Calculations on GaIn₂Te₃ in I4/mmm, no. 139 with r2SCAN meta-GGA yield a unit-cell parameter a of 4.361 Å, a lattice parameter c of 18.15 Å, a mass density of 6.564 g/cm³, a mean nearest-neighbour (NN) spacing of 3.002 Å and a shortest interatomic distance d_min of 3.001 Å. Calculations on NbGaO₄ in C2/m, no. 12 with HSE06 hybrid DFT yield a unit-cell parameter a of 12.48 Å, a unit-cell parameter b of 3.784 Å, a lattice parameter c of 6.606 Å and a β (conventional cell) of 107.9 deg. When it is measured, a = 12.66, b = 3.792, c = 6.615 Å (diffraction, on the paper's own axes). Calculations on Zn substituting for Mg in Sr4Mg3 in Cmmm (1 in 12) with r2SCAN meta-GGA yield a unit-cell parameter a of 6.649 Å, a unit-cell parameter b of 11.64 Å, a lattice parameter c of 7.126 Å, a ⟨dNN⟩ (dopant site, 12-fold coordination) of 3.670 Å and a change in average atomic volume of -1.435 %. Calculations on Pd substituting for Ni in ZnNi₃Si₂ in P6/mmm, no. 191 (1 in 18) with r2SCAN meta-GGA yield a unit-cell parameter a of 4.945 Å, a lattice parameter c of 3.693 Å, a ⟨dNN⟩ (dopant site, 10-fold coordination) of 2.503 Å and a change in average atomic volume of 1.528 %. With HSE06 hybrid DFT, we obtain for Hf₃Ba₄O₁₀ in I4/mmm, no. 139 a unit-cell parameter a of 4.156 Å and a lattice parameter c of 30.04 Å. With r2SCAN meta-GGA, we obtain for Re substituting for Ir in fcc Ir in Fm-3m (3.7% Re) a unit-cell parameter a of 3.844 Å, a ⟨dNN⟩ (dopant site, 12-fold coordination) of 2.688 Å and a change in average atomic volume of 0.021 %. Calculations on ZrLa₂O₅ in Cmcm, no. 63 with HSE06 hybrid DFT yield a unit-cell parameter a of 4.209 Å, a unit-cell parameter b of 11.96 Å and a lattice parameter c of 11.18 Å. With r2SCAN meta-GGA, we obtain for Na substituting for Ca in C15 CaPd2 in Fd-3m (12.5% Na) a unit-cell parameter a of 7.661 Å, a ⟨dNN⟩ (dopant site, 16-fold coordination) of 3.197 Å and a change in average atomic volume of -0.734 %. With r2SCAN meta-GGA, we obtain for Rh substituting for Ti in C54 TiSi₂ (25% Rh) a unit-cell parameter a of 4.652 Å, a unit-cell parameter b of 8.343 Å, a lattice parameter c of 8.505 Å, a ⟨dNN⟩ (dopant site, 10-fold coordination) of 2.702 Å and a change in average atomic volume of -1.512 %. Calculations on Ga substituting for Mg in Ti₂MgCaO₆ in R3, no. 146 (1 in 4) with r2SCAN meta-GGA yield a unit-cell parameter a of 5.187 Å, a lattice parameter c of 14.21 Å, a ⟨dNN⟩ (dopant site, 6-fold coordination) of 2.045 Å and a change in average atomic volume of -0.323 %. With rVV10, we obtain for Pb substituting for vanadium in 1T-VSe₂ (25% Pb) a unit-cell parameter a of 3.749 Å, a lattice parameter c of 5.754 Å, a ⟨dNN⟩ (dopant site, 6-fold coordination) of 2.848 Å and a change in average atomic volume of 12.33 %. With r2SCAN meta-GGA, we obtain for Pb₃SSeTe in P2₁/m, no. 11 a unit-cell parameter a of 8.652 Å, a unit-cell parameter b of 4.404 Å and a lattice parameter c of 11.01 Å. Calculations on a sheet of Pt2SSe3 with HSE06 hybrid DFT yield a unit-cell parameter a of 3.648 Å, a unit-cell parameter b of 12.64 Å and a distance between the outermost atomic planes of 2.770 Å. Calculations on Fe substituting for Pd in Pd₂Ta in Immm, no. 71 (1 in 18) with r2SCAN meta-GGA yield a unit-cell parameter a of 2.854 Å, a unit-cell parameter b of 3.856 Å, a lattice parameter c of 8.435 Å, a ⟨dNN⟩ (dopant site, 12-fold coordination) of 2.777 Å and a change in average atomic volume of -0.389 %. Calculations on Rh₄Cr₃ in C2/m, no. 12 with r2SCAN meta-GGA yield a unit-cell parameter a of 8.373 Å, a unit-cell parameter b of 3.657 Å, a lattice parameter c of 5.921 Å, a mass density of 10.49 g/cm³, a mean nearest-neighbour (NN) spacing of 2.509 Å and a β (conventional cell) of 97.62 deg. With r2SCAN meta-GGA, we obtain for Ge substituting for Ga (site 1 of 2) in Ga₆ScMg in P4/mmm, no. 123 (1 in 24) a unit-cell parameter a of 5.836 Å, a lattice parameter c of 4.070 Å, a ⟨dNN⟩ (dopant site, 12-fold coordination) of 2.918 Å and a change in average atomic volume of 0.346 %.